Computed values

DD-PBE0 predicts that CdSiF₆ [R3̄] (-1% biaxial strain in the (10-10) plane) has a calculated minimum direct band gap of 11.61 eV.
DFT-r2SCAN predicts that Ga₄InPAs₄ [R3m] (-0.75% biaxial strain in the (0001) plane) has a calculated minimum direct band gap of 0.568 eV.
SOGGA predicts that LiZrPdGa [F-43m] has a calculated minimum direct band gap of 1.268 eV.
DFT-HSE06 predicts that ZnSiF₆ [R3̄] has a calculated minimum direct band gap of 8.502 eV.
Experiment gives Al2GaN3 (alloy, P63mc) a band gap of 4.87 eV (film, optical transmittance and reflectance). DFT-r2SCAN gives Al₂GaN₃ [I4/mmm] (-0.8% biaxial strain in the (001) plane) a calculated minimum direct band gap of 4.270 eV.
GW (G₀W₀@HSE06) gives SnGa₂ZnN₄ [I4̄2m] a calculated minimum direct band gap of 2.146 eV.
r2SCAN+SOC predicts that AuSc₅S₈ [F4̄3m] has a calculated minimum direct band gap of 1.085 eV.
DFT-HSE06 predicts that 3R delafossite CuYO₂ (-2% biaxial strain in the (11-20) plane) has a calculated minimum direct band gap of 3.960 eV, a strain energy of 10.48 meV atom⁻¹ and a mean in-plane normal stress in the tension-positive convention of -5.548 GPa.
vdW-DF3-opt1 gives AgRbTe [P6₃/mmc] (on the lattice of CsAgTe) a calculated minimum direct band gap of 0.195 eV.
DFT-HSE06 predicts that Cs2PdSe2 [Immm] (on the lattice of Cs2PdS2) has a calculated minimum direct band gap of 2.555 eV.
DFT-HSE06 predicts that K₂RbAgOI₂ [I4mm] has a calculated minimum direct band gap of 3.098 eV.
DFT-HSE06 gives RuZrLiP [F4̄3m] a calculated minimum direct band gap of 2.655 eV and a harmonic mean of the directional hole effective masses of 0.586 m_e.